First-principles data

[hybrid DFT (HSE06)] Al5P2As3 (R3m, no. 160): calculated smallest valence-to-conduction band gap at the same k-point = 3.035 eV
[PET-OMAD-S (machine-learned potential)] CdAlSbSe (R3m): C44 = 17.80 GPa, Poisson's ratio (Hill) = 0.318, longitudinal wave speed cL in a polycrystal = 3.954 km s⁻¹, aggregate shear-wave velocity VS = 2.042 km s⁻¹, ΘD (elastic) = 222.9 K
[DFT (LDA)] HfZrCSe (P63mc): density of states within about 0.2 eV of the Fermi energy = 0.193 states/eV per atom
[r2SCAN+D3(BJ)] AgAuCl4 (C2/c, no. 15): calculated energy band gap = 0.76 eV
[SCAN] CuO (P4_2/mmc, no. 131), +2.4% uniaxial strain along [001], other dimensions held: density of states within about 0.2 eV of the Fermi energy = 0.547 states/eV per atom, Fermi-surface average of vF = 3.029 10⁵ m/s
[DFT-PBEsol] TiAuZnSi (Pmmm, no. 47): volume = 14.9 Å³/atom
[DFT (r2SCAN)] AlN (P4_2/mnm, no. 136), at 12 GPa: relative volume variation = -5.335 %
[DFT-PBEsol] Na2AcYTeS3 (Pm, no. 6): aggregate shear-wave velocity VS = 2.151 km s⁻¹, ΘD (elastic) = 239.3 K
[DFT (r2SCAN)] Ca2Mg2SeS3 (Amm2, no. 38): electron band mass = 0.58 m_e
[PET-OMAD-S+D3(BJ) (machine-learned potential)] CF4 phase II, at 2 GPa (remark: without LO-TO splitting): maximum zone-center phonon frequency (no LO-TO splitting) = 1263 1/cm
[DFT-PBEsol] LiLa2AuO2Te2 (P-4m2, no. 115) (remark: doubtful: two programs disagree under PBEsol): electron band mass = 0.26 m_e
[DFT-PBEsol] Mg2Zn2STe2Se (Pm, no. 6) (remark: without LO-TO splitting): maximum zone-center phonon frequency (no LO-TO splitting) = 318 1/cm
[hybrid DFT (HSE06)] SrCdAg5 (I-4m2, no. 119) (remark: without LO-TO splitting): maximum zone-center phonon frequency (no LO-TO splitting) = 172 1/cm
[DFT-PBEsol] Zn3Al2 (I4/mmm, no. 139) (remark: without LO-TO splitting): maximum zone-center phonon frequency (no LO-TO splitting) = 237 1/cm
[r2SCAN+rVV10] BaCrF6 (R-3m, no. 166), +1% biaxial strain in the (0001) plane: maximum local spin moment = 1.780 μ_B, E_strained − E_unstrained = 1.284 meV per atom, mean in-plane stress σ∥ (positive = tensile) = 1.390 GPa
[DFT (LDA)] Zr2N2O (I4/mmm, no. 139): volume = 17.3 Å³/atom
[MACE-MPA-0 (machine-learned potential)] K2TlAsCl6 (R3): Hill shear modulus = 5.40 GPa, polycrystalline Young's modulus (Hill) = 14.16 GPa, C11 = 22.06 GPa, C12 = 11.26 GPa, C13 = 8.77 GPa, C33 = 14.48 GPa
[DFT-PBEsol] InS (Pnnm), -1.2% biaxial strain in the (100) plane (remark: doubtful: it relaxed to a cell whose proportions differ from the given one's by over 8%): volume = 23.1 Å³/atom [lab value: unstrained InS (Pnnm): volume = 23.29 Å³/atom (diffraction)]
[PBE0-1/3] γ-P3N5 (Imm2, no. 44), at 4 GPa: calculated smallest valence-to-conduction band gap at the same k-point = 6.372 eV
[r2SCAN+SOC] chalcopyrite ZnSnSb2, +1.5% biaxial strain in the (110) plane: volume = 32.2 Å³/atom
[DFT-PBEsol] ScAlO3 (R3c, no. 161): mh* (harmonic average over directions) = 1.096 m_e, Hill shear modulus = 103.3 GPa, polycrystalline Young's modulus (Hill) = 262.4 GPa, C11 = 382.5 GPa, C12 = 177.3 GPa [lab value: ScAlO3 (perovskite, Pnma): shear modulus = 140 GPa (isotropic aggregate value)]
[DFT-PBEsol] Pb2AlNbO6 (Fm-3m, no. 225), +1.2% shear strain between [001] and [110]: E_strained − E_unstrained = 0.579 meV per atom, σ_shear = 1.290 GPa
[SevenNet-0 (machine-learned potential)] Zn2Hg2SeS3 (P1, no. 1) (remark: without LO-TO splitting): maximum zone-center phonon frequency (no LO-TO splitting) = 304 1/cm
[hybrid DFT (HSE06)] Rb2AgBr3Cl (Amm2, no. 38): formation energy from the elements = -1.27 eV atom⁻¹